| Formula | Space group | Case | observed | Functional | Remark | Calculated band gap [eV] |
|---|---|---|---|---|---|---|
| VTaC2 | No. 123 | - | - | DFT (r2SCAN) | - | 0.0 |
| RbPb2AsBr2 (11-20) | No. 187 | 6.4 Å film | - | HSEsol | - | 1.1 |
| diamond cubic Si (111) | No. 227 | 15.7 Å film, hydrogen-capped | bulk Si (diamond cubic, Fd-3m): band gap 1.12 eV (300 K, absorptance spectroscopy with Tauc analysis) | revPBE | - | 0.9 |
| Ga4AlSb5 | Imm2 | - | Al0.2Ga0.8Sb (alloy, F-43m): band gap 0.94 eV (300 K, cast ingot, p-type 8.6e17 to 2.8e18 cm-3, optical) | DFT-PBE | doubtful: the gap is so narrow that the bands may be crossed or inverted | 0.1 |